Simulation summary

Within r²SCAN, a (021)-oriented surface of Mn₅Ir intermetallic (#65) is found to have a surface energy of 2.0 J/m2.
Within r²SCAN, Mg2Cu (Fddd) is found to have a volume of 18 Å³/atom. As measured, Mg2Cu (Fddd) has a volume of 18.22 Å³/atom (diffraction).
The (211) surface of MgSi23 (Pm-3n) was studied in r²SCAN, where its surface energy equals 1.0 J/m2.
Within r²SCAN, ZnCoFe₄O₈ (zinc cobalt iron oxide) (#216) (remark: the magnetic order is undecided) is found to have a net magnetic moment of 0.0 μB/atom. Experiment gives Co0.5Zn0.5Fe2O4 (alloy, Fd-3m) a saturation moment per atom of 0.8286 μB (nanostructure, 4 K, VSM to 10 T).
NiVTe2 (Pmna) (double counting: fixed, kelvin: 600) was studied in r2SCAN+DMFT at 600 K with a fixed double counting, where its magnetic ions' share of the states at the poorer edge of the gap by DMFT, taken as 0 if there is no gap or a wide band sets it equals 0.00 %.
Mg₇Al₂₂O₄₀ (magnesium aluminum oxide) (#8) was studied in HSE06, where its theoretical band gap equals 5.7 eV.
Within r2SCANh, a neutral O vacancy defect (VO) in Mg₃NiO₄ (magnesium nickel oxide) (#221) is found to have a change of the net moment by a vacancy of 0.00 μB.
Within r2SCAN, against HSE06's band edges, interstitial N in Bi2O2(SO4) (C2/c) is found to have a defect's donor level, below the conduction-band bottom of 2.38 eV, a defect's acceptor level, above the valence-band top of 1.71 eV and a defect's deepest level, from the nearer band edge of 1.71 eV.